First-principles data

FeO (I-4m2, No. 119) by DFT-r2SCAN => maximum atomic magnetic moment μ_max 3.14 μB, Js 0.00 T, lowest energy among non-FM spin configurations, referenced to FM -50.6 meV per magnetic atom; vs measured: FeO (Fm-3m): ordered moment = 4.03 μB (for Fe, for the composition Fe₀.₉₉O, at 8 K, by neutron diffraction, on a powder)
In4YbBa5F24 (P4/m, No. 83) by DFT-r2SCAN (remark: the magnetic order is undecided) => maximum atomic magnetic moment μ_max 0.26 μB, Js 0.01 T, lowest energy among non-FM spin configurations, referenced to FM 0.0 meV per magnetic atom
GaAuTi2 (Cmcm, No. 63) by DFT-r2SCAN (remark: the magnetic order is undecided) => maximum atomic magnetic moment μ_max 0.89 μB, Js 0.00 T, absolute DOS spin polarization at EF 0.00 %, lowest energy among non-FM spin configurations, referenced to FM -3 meV per magnetic atom
VSr3Sb3 (Cmce, No. 64) by DFT-r2SCAN (remark: the magnetic order is undecided) => maximum atomic magnetic moment μ_max 2.24 μB, Js 0.00 T, absolute DOS spin polarization at EF 0.00 %, lowest energy among non-FM spin configurations, referenced to FM -1 meV per magnetic atom
Mg11Ni2Mn7Ge10O40 (R-3m) by r2SCANh (remark: the magnetic order is undecided) => maximum atomic magnetic moment μ_max 4.20 μB, Js 0.15 T
Mn6Cu3Ga (P4/nmm) by DFT-r2SCAN => maximum atomic magnetic moment μ_max 3.78 μB, Js 0.00 T, absolute DOS spin polarization at EF 0.00 %, lowest energy among non-FM spin configurations, referenced to FM -237 meV per magnetic atom
Rh3MnSb4 (P21/c, No. 14) by r2SCAN+rVV10 => maximum atomic magnetic moment μ_max 3.58 μB, Js 0.00 T, absolute DOS spin polarization at EF 0.00 %, lowest energy among non-FM spin configurations, referenced to FM -17 meV per magnetic atom
Nb7MnS4 (P4mm, No. 99) by r2SCAN+rVV10 => maximum atomic magnetic moment μ_max 3.39 μB, Js 0.14 T, absolute DOS spin polarization at EF 25 %, lowest energy among non-FM spin configurations, referenced to FM 5 meV per magnetic atom
V6ZnSn (R-3m) by DFT-r2SCAN => maximum atomic magnetic moment μ_max 1.96 μB, Js 0.00 T
SnAlFe2 (Fm-3m, No. 225) by DFT-r2SCAN => maximum atomic magnetic moment μ_max 2.06 μB, Js 0.00 T, absolute DOS spin polarization at EF 0.00 %, lowest energy among non-FM spin configurations, referenced to FM -9 meV per magnetic atom
ZrCo3O5 (Pca21, No. 29) by r2SCAN+U => maximum atomic magnetic moment μ_max 2.46 μB, Js 0.00 T, lowest energy among non-FM spin configurations, referenced to FM -54 meV per magnetic atom
GaInV6 (P4/mmm, No. 123) by DFT-r2SCAN => maximum atomic magnetic moment μ_max 1.96 μB, Js 0.00 T, lowest energy among non-FM spin configurations, referenced to FM -279 meV per magnetic atom
AlIrMn2 (P4/mmm, No. 123) by DFT-r2SCAN => maximum atomic magnetic moment μ_max 3.60 μB, Js 0.04 T, absolute DOS spin polarization at EF 59 %, lowest energy among non-FM spin configurations, referenced to FM -189 meV per magnetic atom
FeTcF7 (C2221) by r2SCAN+U+rVV10 => maximum atomic magnetic moment μ_max 4.06 μB, Js 0.00 T, lowest energy among non-FM spin configurations, referenced to FM -82.5 meV per magnetic atom
Mn2Sn2O5 (Pc) by r2SCAN+U+rVV10 => maximum atomic magnetic moment μ_max 4.09 μB, Js 0.00 T, lowest energy among non-FM spin configurations, referenced to FM -70 meV per magnetic atom
FeOCl (Pca21, No. 29) by r2SCAN+U => maximum atomic magnetic moment μ_max 3.74 μB, Js 0.00 T, lowest energy among non-FM spin configurations, referenced to FM -192 meV per magnetic atom
Mg2Y2BaC3 (I4/mmm, No. 139) by DFT-r2SCAN => maximum atomic magnetic moment μ_max 0.54 μB, Js 0.00 T, absolute DOS spin polarization at EF 0.00 %, lowest energy among non-FM spin configurations, referenced to FM -17 meV per magnetic atom
Mo3CoS8 (P3m1, No. 156) by DFT-r2SCAN (remark: the magnetic order is undecided) => maximum atomic magnetic moment μ_max 0.26 μB, Js 0.00 T, absolute DOS spin polarization at EF 0.00 %, lowest energy among non-FM spin configurations, referenced to FM -2 meV per magnetic atom
Fe4PaY (F-43m, No. 216) by DFT-r2SCAN => maximum atomic magnetic moment μ_max 2.46 μB, Js 0.78 T, absolute DOS spin polarization at EF 54 %
Fe2Zn3GeS8 (Aem2, No. 39) by DFT-r2SCAN => maximum atomic magnetic moment μ_max 3.44 μB, Js 0.00 T, lowest energy among non-FM spin configurations, referenced to FM -452 meV per magnetic atom
IrHg3O6 (R-3c, No. 167) by DFT-r2SCAN => maximum atomic magnetic moment μ_max 1.02 μB, Js 0.00 T, lowest energy among non-FM spin configurations, referenced to FM -79 meV per magnetic atom
Y2Mn2Te5 (C2/m) by r2SCAN+rVV10 => maximum atomic magnetic moment μ_max 4.29 μB, Js 0.00 T, lowest energy among non-FM spin configurations, referenced to FM -136 meV per magnetic atom
K8Sr8Zr3Ti5Ru8O48 (R3m) by DFT-r2SCAN => maximum atomic magnetic moment μ_max 1.44 μB, Js 0.00 T, lowest energy among non-FM spin configurations, referenced to FM -121 meV per magnetic atom
CaCu5-type Co5Y by DFT-r2SCAN => maximum atomic magnetic moment μ_max 1.86 μB, Js 1.12 T, absolute DOS spin polarization at EF 80 %; vs measured: ordered moment = 1.77 μB (CaCu5 type, for Co, 2c site, neutron diffraction), saturation magnetisation = 1.06 T (CaCu5 type, 298 K)
TiNb2Fe2Co2Zn (P-4m2) by DFT-r2SCAN => maximum atomic magnetic moment μ_max 1.68 μB, Js 0.00 T, absolute DOS spin polarization at EF 0.00 %, lowest energy among non-FM spin configurations, referenced to FM -68 meV per magnetic atom
GdBaO (I4/mmm, No. 139) by DFT-r2SCAN => maximum atomic magnetic moment μ_max 6.91 μB, Js 0.04 T, absolute DOS spin polarization at EF 48 %
Pd3CoSr4As4 (P63/mmc, No. 194) by DFT-PBEsol => maximum atomic magnetic moment μ_max 1.29 μB, Js 0.09 T, absolute DOS spin polarization at EF 45 %, lowest energy among non-FM spin configurations, referenced to FM 25 meV per magnetic atom
Ti3FeCo2N (Fd-3m) by DFT-r2SCAN => maximum atomic magnetic moment μ_max 2.75 μB, Js 0.59 T, absolute DOS spin polarization at EF 18 %, lowest energy among non-FM spin configurations, referenced to FM 149 meV per magnetic atom
ScFeGeSe5 (Pmn21, No. 31) by r2SCAN+rVV10 => maximum atomic magnetic moment μ_max 3.42 μB, Js 0.00 T, lowest energy among non-FM spin configurations, referenced to FM -374 meV per magnetic atom
Bi2WO7 (Fmm2) by r2SCAN+rVV10 => maximum atomic magnetic moment μ_max 0.58 μB, Js 0.00 T, absolute DOS spin polarization at EF 0.00 %, lowest energy among non-FM spin configurations, referenced to FM -7 meV per magnetic atom
Cu2CdB2O6 (I-42m, No. 121) by r2SCAN+U => maximum atomic magnetic moment μ_max 0.68 μB, Js 0.00 T, lowest energy among non-FM spin configurations, referenced to FM -15 meV per magnetic atom
Mn23W6 (R-3m, No. 166) by DFT-r2SCAN => maximum atomic magnetic moment μ_max 3.15 μB, Js 0.16 T, absolute DOS spin polarization at EF 5 %